DFT results

HSE06 run on AlAsO4 (I-4) finished: ΔHf = -2.09 eV atom⁻¹; vs experiment: AlAsO4 (P3121): formation enthalpy = -1431.1 kJ/mol (298.15 K)
at 0 K, r²SCAN run on BaCsH6Ir (F-43m) finished: max. clamped EO coefficient rij = 8.31 pm/V, largest n³r at constant strain = 51.4 pm/V, maximum clamped electro-optic figure of merit n³r/ε (ε along the field) = 5.47 pm/V
r²SCAN+rVV10 run on Cl2IK (Pbca) finished: formation energy with respect to competing phases = 22 meV per atom
PBE run on BaAl2TeSe6 (P1) finished: mean atomic volume = 31.6 A^3/atom
at 0 K, r²SCAN run on AlNaO8Ti3 (Cm) finished: max. clamped EO coefficient rij = 10.96 pm/V, maximum clamped electro-optic figure of merit n³r/ε (ε along the field) = 4.40 pm/V, largest n³r at constant strain = 115.3 pm/V
HSE06 run on InSSeTl (P63/mmc) finished: calculated bandgap energy = 0.87 eV
PET-OMAD, anharmonic (SCPH), at 300 K, on a structure that the potential relaxed and DFT didn't run on CuLi2N (P-3m1), temperature: 300 finished: MLIP-based SCPH volume V at T = 300 K = 10.90 A^3/atom
r²SCAN+rVV10 run on CrSe (P4/nmm) finished: mean atomic volume = 21.4 A^3/atom; vs experiment: CrSe (P63/mmc): volume = 17.69 Å³/atom (diffraction)
phonons alone in r²SCAN, at 300 K run on Nb2ReTc (Fm-3m) finished: electron mean free path λ (300 K) = 38.0 nm
PBEsol run on ScMo2B6 (R-3m) finished: ΔHf = -0.65 eV atom⁻¹
r²SCAN run on Al2Ge3Mg (I41/amd) finished: magnetic moment = 0.00 μ_B/atom
HSE06+D3 run on GaInS3 (Ama2) finished: calculated bandgap energy = 2.66 eV; vs experiment: GaInS3 (P61): band gap = 2.73 eV (imaging spectroscopic ellipsometry)